Computed values

Q: What does r2SCAN meta-GGA give for TiZr3O8 in C222?
A: The cell volume per atom is 14 Å^3/atom.

Task: estimate the rSCAN result for rocksalt lanthanum monosulfide in Fm-3m (at a pressure of 1.5 GPa).
Answer: cell volume per atom 25 Å^3/atom
Measurements on LaS (Fm-3m) at ambient pressure find a volume of 24.24 Å³/atom (diffraction).

Q: What does DFT (PBEsol) give for GeSiO4 in P-6m2?
A: The cell volume per atom is 19 Å^3/atom.

Q: What does PET-MAD-S 1.6+D3(BJ) (machine-learned potential) give for platinum disulfide in P-3m1 ((0001) biaxial strain, ε = +1%) (remark: doubtful: it relaxed to a cell whose proportions differ from the given one's by over 8%)?
A: The cell volume per atom is 19 Å^3/atom.
Measurements on unstrained PtS2 (P-3m1) find a volume of 18.26 Å³/atom (diffraction).

Task: estimate the Stillinger-Weber (force field) result for zincblende gallium nitride ((001) biaxial strain, ε = +1.2%).
Answer: cell volume per atom 12 Å^3/atom
In the lab, unstrained GaN (P63mc) shows a volume of 11.52 Å³/atom (diffraction).

Q: What does rev-vdW-DF2 give for HZO in C2/c?
A: The cell volume per atom is 11 Å^3/atom.

Q: What does MACE-MPA-0 (machine-learned potential) give for ZrNiGe half-Heusler?
A: The cell volume per atom is 17 Å^3/atom.

Task: estimate the DFT (PBEsol) result for La2RuAlO6 in I4/m ((001) biaxial strain, ε = +1%).
Answer: cell volume per atom 12 Å^3/atom